Q: What does DD-RSH-CAM give for Tl2VSCl5 in I4mm (on the lattice of Tl2TaSCl5)?
A: The theoretical electronic band gap is 3.18 eV.

Task: estimate the optB88-vdW result for WZ InAs (+1% uniaxial strain along [0001]).
Answer: theoretical electronic band gap 0.00 eV
Experimentally, InAs (wurtzite, P63mc) has a band gap of 0.44 eV (nanostructure, 300 K, polarized photocurrent spectroscopy).

Q: What does HISS give for MgS in R3m?
A: The theoretical electronic band gap is 5.13 eV.

Q: What does TASK give for MgAgAlTe3 in No. 8?
A: The theoretical electronic band gap is 2.04 eV.

Q: What does hybrid DFT (HSE06) give for LiHg2InSe2S2 in No. 81?
A: The theoretical electronic band gap is 1.53 eV.

Task: estimate the DFT (r2SCAN) result for AgZnAlSe3 in No. 9.
Answer: theoretical electronic band gap 1.21 eV

Q: What does DD-r2SCANH give for KOsF6 in No. 148?
A: The theoretical electronic band gap is 6.96 eV.

Q: What does BEEF-vdW give for BeCd5S4Te2 in P3m1?
A: The theoretical electronic band gap is 0.00 eV.

Task: estimate the r2SCAN0 result for ordered PbSnMg0.5Cd0.5Se3 in No. 5.
Answer: theoretical electronic band gap 1.39 eV

Q: What does evGW0@r2SCAN give for Pb6CdTe7 in No. 139?
A: The theoretical electronic band gap is 0.96 eV.

Q: What does DFT (LDA) give for Rh3Pt5 in I-4m2?
A: The theoretical electronic band gap is 0.00 eV.

Task: estimate the hybrid DFT (HSE06) result for Pb4SnS4Te in No. 107 (-0.5% uniaxial strain along [100]).
Answer: theoretical electronic band gap 0.83 eV